orthorhombic Al1 Ta5 in #65, +0.75% uniaxial strain along [010] by r2SCAN -> volume 17.7 Å3/atom
Ca5Cd4Sn in P4/mmm by r2SCAN -> volume 27.8 Å3/atom
AlGa3AsSb3 in P3m1, -1% biaxial strain in the (0001) plane by PBEsol -> volume 26.8 Å3/atom
orthorhombic H11 Na2 O8 P1 in #31, +3% uniaxial strain along [100] by r2SCAN+D3(BJ)-ATM -> volume 9.4 Å3/atom [experiment: unstrained H11 Na2 O8 P1 (Pmn21): volume = 9.72 Å³/atom (diffraction)]
monoclinic ordered In0.75Ga0.25P0.25As0.75 in #8 by r2SCAN -> volume 26.3 Å3/atom
LuVO3 in Pnma, at 5 GPa by PET-OMat-S (machine-learned potential) -> volume 11.0 Å3/atom
LaF2I in R-3m, +1.5% biaxial strain in the (0001) plane by r2SCAN+D3(BJ) -> volume 22.6 Å3/atom
Hg5S4Te in I-4 by LDA -> volume 26.7 Å3/atom
trigonal Bi1 H1 In1 K1 in #156 by r2SCAN+rVV10 -> volume 28.3 Å3/atom
orthorhombic Co4 Ge4 Zr3 in #71 by PBEsol -> volume 14.5 Å3/atom
orthorhombic Cu2 Rh5 in #71, +1.2% uniaxial strain along [001] by PET-OMAD-S (machine-learned potential) -> volume 13.0 Å3/atom
monoclinic copper(II) pyrophosphate in #14 by PBEsol -> volume 10.9 Å3/atom [experiment: Cu2P2O7 (C2/m): volume = 10.91 Å³/atom (diffraction)]
hexagonal As1 Au1 C2 Ta4 in #187 by PET-MAD-S 1.6 (machine-learned potential) -> volume 14.5 Å3/atom
FeCo7 in P4/mmm by MEAM (force field) -> volume 11.2 Å3/atom
AgCO3 in R-3c by OFR2 -> volume 11.2 Å3/atom
orthorhombic Co2 Cr1 in #63, +1% biaxial strain in the (001) plane by HSE06 -> volume 10.2 Å3/atom